ordered Sr₀.₅Ba₀.₅Br in R-3m, #166; r2SCAN; ΔHf: -1.79 eV per atom
Al4 Cu1 Pt1 Rh2 in C222, #21; MACE-MPA-0 (machine-learned potential); ΔHf: -0.84 eV per atom
Li2 S4 Si1 Sr1 in I-42m, #121; optB86b-vdW; ΔHf: -1.54 eV per atom
I1 Na1 O6 Pt1 in P312, #149; WC; ΔHf: -0.78 eV per atom
Ca1 I4 Li2 in C2/m, #12; PBEsol; ΔHf: -1.55 eV per atom
β-Cr₂N; HSE06; ΔHf: 0.41 eV per atom [expt.: formation enthalpy -114.7 kJ/mol (298 K)]
Al2 B3 N4 Sb1 in Imm2, #44; LDA; ΔHf: -0.63 eV per atom
Cu2 Ge1 S3 in Imm2, #44; PBEsol; ΔHf: -0.37 eV per atom [expt.: Cu2 Ge1 S3 (Cc): formation enthalpy -214 kJ/mol (by electromotive force measurements)]
ordered Cs₁.₅K₀.₅Te in P-4m2, #115; r²SCAN-L; ΔHf: -1.17 eV per atom
Ba3 Br4 I4 Sr1 in I4mm, #107; r2SCAN; ΔHf: -2.43 eV per atom
Ca4PSbO in I4mm; mBEEF; ΔHf: -1.79 eV per atom
As1 Ca4 P2 Rb1 in P4/mmm, #123; PBEsol; ΔHf: -0.87 eV per atom